| Crystal | Symmetry | System | lab value | Theory | Remark | Result |
|---|---|---|---|---|---|---|
| PbCsI3 | Pm-3m | with the lattice vectors of CsPbBr3 | unstrained PbCsI3 (Pnma): bulk modulus = 14 GPa (powder, synchrotron XRD in a diamond anvil cell) | PET-OMAD-S+D3(BJ) (machine-learned potential) | - | K_0 41 GPa |
| Si | C2/m | P = 10 GPa | - | DFT (LDA) | doubtful: it includes the strain energy of another functional's geometry | enthalpy relative to the Pm-3m phase -27.22 meV per atom |
| Mn3MgLi2O8 | R-3m | ε_biax = -2.4% in the (0001) plane | unstrained Mn3MgLi2O8 (cation-ordered cubic spinel, P4332): ordered moment = 3 μB (powder, for Mn, 1.8 K, SQUID magnetisation isotherm up to 7 T) | DFT (PBEsol) | - | largest single-site spin moment (m_max) 2.697 μ_B |
| Ga3InSb3As | P3m1 | - | - | DFT (PBEsol) | - | calculated E_gap 0.00 eV |